DFT results

2H-BaMnO3 (P63/mmc), +1% biaxial strain in the (10-10) plane
functional: PBEsol
remark: not the ground state
highest spin moment of any atom: 2.704 μ_B
strain energy: 1.608 meV/atom
average of the two in-plane principal stresses (tension taken as positive): 2.153 GPa
observed: unstrained BaMnO3 (P63/mmc): ordered moment = 1.31 μB (for Mn, 1.7 K, neutron powder diffraction)